First-principles data

At the HSE level, SrNiCuGa in R3m shows a N(E) within ~0.4 eV of E_F of 0.443 states/eV per atom. At the WC level, a neutral hafnium monovacancy (V_Hf) in HfSiC₂ in P4̄m2, No. 115 (supercell size: 32 atoms, reference: pure elements) (remark: doubtful: it includes the strain energy of another functional's geometry) shows a defect formation enthalpy ΔH_f of 3.72 eV. At the vdW-DF level, Rb₄NiO₄ in C2/m, No. 12 shows a computed band gap of 0.00 eV. At the HSE level, a (100)-oriented slab of Li₅CuO₄ (approximately 10 Å thick, indexed in the unit cell of the ordered structure) shows a computed direct band gap of 2.801 eV. According to DD-RSH-CAM, a lead dopant on an yttrium site (Pb_Y) (6-fold site) in X2-Y₂SiO₅ (1 out of 8) has a computed largest energy gap near the Fermi level of 3.697 eV, a computed energy gap between occupied and unoccupied states of 2.415 eV, a net spin magnetisation per cell of 1 μB and a highest spin magnetic moment among all atomic sites of 0.346 μB. When undoped Y2SiO5 (C2/c) is measured, the optical gap is 6.69 eV (8 K). According to LDA, a neutral As-on-In antisite in In2Ga3As4Sb in I-4m2 (30-atom cell, from the pure elements) (remark: doubtful: it includes the strain energy of another functional's geometry) has a defect formation enthalpy ΔH_f of 1.37 eV. At the rVV10 level, Ge3Te4 in R-3m shows a N(E) within ~0.4 eV of E_F of 0.626 states/eV per atom. At the GGA-PBEsol level, CaPbSn₂Te₄ in Imma, No. 74 shows a volume per atom of 32.0 A^3/atom. According to MS1, an indium dopant on an antimony site (In_Sb) in Zr₆CuSb₂ in P6̄2m, No. 189 (x_In = 25%) has a N(E) within ~0.4 eV of E_F of 0.941 states/eV per atom. According to MACE-MPA-0 (machine-learned potential), a neutral native sulfur interstitial (Sᵢ) in BaCu₃S₃ in Pm3̄n, No. 223 (supercell size: 28 atoms, reference: pure elements) has a defect formation enthalpy ΔH_f of 0.56 eV. According to HSE, a neutral magnesium monovacancy (V_Mg) (next to 3 S and 1 Se) in ordered Mg₀.₄Cd₀.₆S₀.₂Se₀.₈ in Cm, No. 8 (30 atoms per supercell) has a computed energy gap between occupied and unoccupied states of 0.000 eV and a highest spin magnetic moment among all atomic sites of 0.329 μB. According to vdW-DF2, a neutral Mg vacancy (7-fold site) in Mg6La2Si3 in P31m (66-atom cell) (remark: doubtful) has a N(E) within ~0.4 eV of E_F of 0.312 states/eV per atom.